DFT results

formula; space group; case; experimental value; functional; remark; calculated E_g (direct) [eV]
MgCdZnTe3; Imm2; (100) surface, 8.9 Å film; -; r²SCAN; -; 2.221
InSnBr3; R3c; (11-20) surface, 4.0 Å film; -; HSE; -; 3.760
GaAg2BO4; I-4, tetragonal; (100) surface, 7.3-Å-thick slab; -; r²SCAN; -; 1.619
AgHS; Aem2, orthorhombic; nanosheet, number of layers: 4; -; DFT-LDA; -; 1.731
HBiSe2O6; Cmc21; sheet, 3 layers; -; HSE06+D3(BJ); -; 3.642
YTaIr2Sb2; Pmn21; (110) surface, 12.0 Å film; -; SCAN+rVV10; doubtful: the gap is so narrow that the bands may be crossed or inverted; 0.129
SnGe2 (tin germanide); Imma, orthorhombic; (100) surface, 8.4 Å slab, dangling bonds saturated with H; -; HSE; -; 1.529
ZrMoN2 (zirconium molybdenum nitride); P31m, trigonal; (10-10) surface, 6.0-Å-thick slab; -; HISS; -; 0.247
CsRbBr2F2; I4mm; (100) surface, 10.4 Å film; -; HSEsol+SOC; -; 3.280
ZrSnS4; P21; (100) surface, 12.5 Å film; -; HSE12; -; 1.731
Bi2Sb4Se4Te5; Cm; sheet, 2 layers; -; HSE06+D3(BJ); -; 0.521
ordered Mg0.4Zn0.6S; I-4m2, tetragonal; (100) surface, 5.8-Å-thick slab; -; DFT-LDA; -; 2.470
Sn3Hf2S9Se; Cm, monoclinic; nanosheet, 1-layer-thick film; -; HSE06+D3(BJ); -; 2.224
ordered InP0.5As0.5; Pmn2_1, orthorhombic; -; -; HISS; -; 1.046
lanthanum vanadate; I4_1/a, tetragonal; -; -; HISS+SOC; -; 5.636
Ga4BP4Sb; -; thin film exposing the (11-20) face, roughly 8 angstroms thick, using the ordered phase's crystallographic axes, outermost phosphorus atoms replaced by nitrogen; -; HISS; -; 1.042
ScAlTa2O8; Cmmm; (010) surface, 10.1 Å film; -; HSEsol; -; 3.645
titanium dichloride; C2/m, monoclinic; nanosheet, 1-layer-thick film; -; GLLB-SC; -; 0.803
Bi2Sr2O2S3; C2/m, monoclinic; (010) surface, 7.9-Å-thick slab; -; HISS; -; 3.300
B2NP; Pmc21; (110) surface, 7.5 Å film; -; HSE; -; 2.409
YGe2NbO6; Amm2, orthorhombic; -; -; HSE; -; 4.310
Li3LaAs2; P-3m1; (10-10) surface, 11.2 Å film; -; r²SCAN; -; 0.843
RbK3Na2As2 (rubidium potassium sodium arsenide); P3m1, trigonal; (11-20) surface, 13.3-Å-thick slab; -; HSE; -; 0.441
Pb3SnS4; C2/m; -; -; HSE; -; 0.545
K2PbSn2Se4 (potassium lead tin selenide); C2/m, monoclinic; (010) surface, 8.3-Å-thick slab; -; HISS+SOC; -; 2.085
NaAlSe2; C2/c; (010) surface, 8.8 Å film; -; MS1; -; 3.556
RbAgC2; P4/mmm; (110) surface, 18.9 Å film; -; r2SCAN+rVV10; -; 2.648
Ga4InPAs4; Imm2, orthorhombic; (010) surface, 6.0-Å-thick slab; -; HSE; -; 1.346
LiAgMoO4 (lithium silver molybdenum oxide); I-4, tetragonal; (100) surface, 7.6-Å-thick slab; -; HSEsol; -; 4.470
OsCsNO3; Pnma, orthorhombic; (010) surface, 7.3-Å-thick slab; -; HISS+SOC; -; 5.125
Sn3S3Se2Te; Cm, monoclinic; -; -; r2SCAN+D3(BJ); -; 0.416
ordered GaTe0.5Se0.5; P3m1, trigonal; -; GaTe0.5Se0.5 (alloy, monoclinic, C2/m): band gap = 1.8 eV (nanostructure, photoluminescence); PBE0@PBE; -; 1.678